{"formula": "YSc2Hf3Ir6", "sg": "Immm", "xc": "DFT-PBEsol", "electronic DOS in a window of about ±0.4 eV centered on the Fermi energy [states/eV per atom]": 0.588, "VRH shear modulus G [GPa]": 61.25, "Young's modulus (Voigt–Reuss–Hill average) [GPa]": 166.1, "highest Γ-point phonon frequency of the simulation cell [cm-1]": 265.9, "E_mix (ref. ScHfIr₂ and YHfIr₂, both I4/mmm) [meV/atom]": 4.883, "Poisson's ratio (Hill)": 0.356}
{"formula": "Mg₂SiO₄", "sg": "Fd-3m, No. 227", "case": "substitutional Te impurity at the Mg site (Te_Mg), 1 in 8", "xc": "DFT-HSE06", "calculated widest band gap in the vicinity of the Fermi level [eV]": 3.911, "calculated energy gap between occupied and unoccupied states [eV]": 3.911, "lab value": "undoped Mg2SiO4 (forsterite, Pnma): band gap = 8.7 eV (300 K, normal-incidence specular reflectance)"}
{"formula": "Al₄Ir₂Mn(0001) surface", "sg": "R-3m, No. 166", "case": "13.4 Å film", "xc": "DFT-r2SCAN", "work function [eV]": 4.1}
{"formula": "Cu₂Sc₂Ba₃O₅S₂", "sg": "I4/mmm, No. 139", "case": "substitutional Pd impurity at the Cu site (Pd_Cu), 1 in 4", "xc": "DFT-HSE06", "calculated widest band gap in the vicinity of the Fermi level [eV]": 2.654, "calculated energy gap between occupied and unoccupied states [eV]": 0.000, "lab value": "undoped Cu2Sc2Ba3O5S2 (I4/mmm): band gap = 3.27 eV (powder, diffuse reflectance)"}
{"formula": "In₅Zn₂Zr₂Hf₂", "sg": "Pm, No. 6", "xc": "DFT-r2SCAN", "calculated bandgap [eV]": 0.0}
{"formula": "Al₂Ga₂YLa(11-20) surface", "sg": "P-3m1, No. 164", "case": "6.4 Å film", "xc": "PET-MAD-S 1.6 (machine-learned potential)", "surface energy γ [J/m^2]": 1.4}
{"formula": "LaBiO2Se", "sg": "P21/m", "xc": "SevenNet-l3i5 (machine-learned potential)", "remark": "without LO-TO splitting", "highest-frequency Γ mode without LO–TO splitting [cm-1]": 419}
{"formula": "ZnPbSeTe", "case": "substitutional Tl impurity at the Pb site (Tl_Pb) in a sheet, 1 in 9", "xc": "DFT-r2SCAN", "lattice parameter a [angstrom]": 4.265, "thickness excluding van der Waals radii [angstrom]": 5.055, "average distance from the impurity site to the 4 nearest atoms [angstrom]": 2.826, "per-atom area change ΔA/A0 [%]": -0.040}
{"formula": "Y₃Ca₃P₃Te₂S", "sg": "Cm, No. 8", "xc": "DFT-HSE06", "calculated bandgap [eV]": 1.2}
{"formula": "α-OsP₄(010) surface", "case": "4.7 Å film", "xc": "HISS", "calculated bandgap [eV]": 1.1, "lab value": "bulk OsP4 (r, CdP4 type, P21/c): band gap = 0.4 eV (powder, 300 to 500 K, thermal gap, twice the resistivity activation energy, resistivity vs temperature)"}
{"formula": "Pt₂Nb(100) surface", "sg": "Immm, No. 71", "case": "7.0 Å film", "xc": "HSE03+SOC", "remark": "doubtful: it includes the strain energy of another functional's geometry", "surface energy γ [J/m^2]": 2.5}
{"formula": "Ti₆CN", "sg": "P-31c, No. 163", "case": "neutral C vacancy defect (v_C), 48-atom cell, from the pure elements", "xc": "optPBE-vdW", "remark": "doubtful: it includes the strain energy of another functional's geometry", "defect formation enthalpy ΔHf [eV]": 2.0}
{"formula": "Mo₄Ta₃", "sg": "I4/mmm, No. 139", "xc": "PET-MAD-S 1.6 (machine-learned potential)", "remark": "without LO-TO splitting", "highest-frequency Γ mode without LO–TO splitting [cm-1]": 247}
{"formula": "U₂Ce₂B₃C₅", "sg": "Pmm2, No. 25", "xc": "SevenNet-0 (machine-learned potential)", "V/N [Å^3/atom]": 12}
{"formula": "PtCo₂(100) surface", "sg": "Pnma, No. 62", "case": "5.1 Å film", "xc": "DFT (LDA)", "calculated bandgap [eV]": 0.0}
{"formula": "AgRaPoF(100) surface", "sg": "P4/nmm, No. 129", "case": "4.7 Å film", "xc": "DFT-HSE06", "mean nearest-neighbor separation [angstrom]": 2.756, "slab thickness between the outermost nuclei [angstrom]": 3.862, "minimum interatomic distance [angstrom]": 2.635}
{"formula": "RbCo2Se2", "sg": "I4/mmm", "case": "(101) surface, 11.0 Å film", "xc": "PBEsol+DMFT", "highest long-lived on-site d-electron moment in the paramagnetic (PM) phase [μ_B]": 1.134, "largest equal-time local magnetic moment of any d shell [μ_B]": 1.649, "quasiparticle mass enhancement": 2.283}
{"formula": "SnCu₃(111) surface", "sg": "Pm-3m, No. 221", "case": "8.8 Å film", "xc": "DFT-r2SCAN", "work function [eV]": 4.7}
{"formula": "Zn₂Mg₆Se₅STe₂", "sg": "Fmm2, No. 42", "xc": "DFT-r2SCAN", "me* [m0]": 0.21}
{"formula": "CuNaF₃(100) surface", "sg": "Pnma, No. 62", "case": "8.3 Å film", "xc": "DFT (LDA)", "remark": "doubtful", "work function [eV]": 6.4}
{"formula": "full-Heusler Ru₂TiGe", "xc": "DFT-r2SCAN", "V/N [Å^3/atom]": 14}
{"formula": "Ni₅GeAs₂(001) surface", "sg": "Immm, No. 71", "case": "11.2 Å film", "xc": "DFT-r2SCAN", "electronic DOS in a window of about ±0.2 eV centered on the Fermi energy [states/eV per atom]": 0.584}
{"formula": "orthorhombic Cu₂GeSe₃", "sg": "Imm2, No. 44", "case": "substitutional Al impurity at the Ge site (Al_Ge), 1 in 5", "xc": "DFT-r2SCAN", "electronic DOS in a window of about ±0.4 eV centered on the Fermi energy [states/eV per atom]": 0.244}
{"formula": "Sc2Ru3Al", "sg": "Cmmm", "case": "(010) surface, 6.6 Å film", "xc": "DFT-r2SCAN", "remark": "doubtful", "electronic DOS in a window of about ±0.2 eV centered on the Fermi energy [states/eV per atom]": 1.036}